{"compound": "GaAl2Te3", "space_group": "C2/m", "method": "r²SCAN+rVV10", "calculated minimum direct energy gap [eV]": 1.66, "calculated Eg (with SOC) [eV]": 1.55}
{"compound": "tantalum dioxide", "space_group": "No. 14", "lab value": "TaO2 (P42/mnm): band gap = 0.3 eV (film, spectroscopic ellipsometry)", "method": "DFT (r2SCAN)", "calculated minimum direct energy gap [eV]": 0.70, "calculated Eg (with SOC) [eV]": 0.26}